First-principles data

η-AuSn4 (space group Ccce), +0.5% biaxial strain in the (001) plane
functional: revTPSS
atomic volume: 25 Å³ per atom
experiment: unstrained AuSn4 (Aea2): volume = 24.84 Å³/atom (diffraction)

ReMoWS9 (space group P3m1)
functional: LDA
atomic volume: 24 Å³ per atom

ZrCo6Ge4Si2 (space group P-6m2)
functional: AM05
atomic volume: 12 Å³ per atom

cubic perovskite YAlO3 (space group Pm-3m)
functional: PBE
atomic volume: 10 Å³ per atom
experiment: YAlO3 (P63/mmc): volume = 12.34 Å³/atom (diffraction)